Crystal; Symmetry; lab value; Method; Remark; Result
Ni₅MnGe₃; P6₃/mcm, No. 193; -; r2SCAN; -; net magnetization 0.42 Bohr magnetons per atom
CaMg(CO3)2; Pnnm; CaMg(CO3)2 (R-3): volume 10.67 Å³/atom (297 K, diffraction); r2SCAN; -; V/N 11.2 Å^3/atom
ordered In₀.₅Ga₀.₂₅Al₀.₂₅As; R3m, No. 160; -; HSE06; -; theoretical band gap 0.82 eV
Ba2(SO4)2·H2O; P21/m; -; r2SCAN; -; V/N 13.7 Å^3/atom
BiYAsCl₃; P3̄, No. 147; -; HSE06; -; "theoretical Eg (direct) 1.82 eV; theoretical SOC-corrected band gap 1.15 eV"
Ba₁₂Sr₄Ca₇Mo₈O₄₈B; Cm, No. 8; -; HSE06; the magnetic order is undecided; "largest site-resolved magnetic moment 0.23 Bohr magnetons; magnetic polarization J 0.01 T"
V₄NbPa₃ThSi₃O₂₈; P1, No. 1; -; r2SCAN; -; net magnetization 0.00 Bohr magnetons per atom
Ba2TiO4; P21/c; -; r2SCAN; -; theoretical Eg (direct) 4.91 eV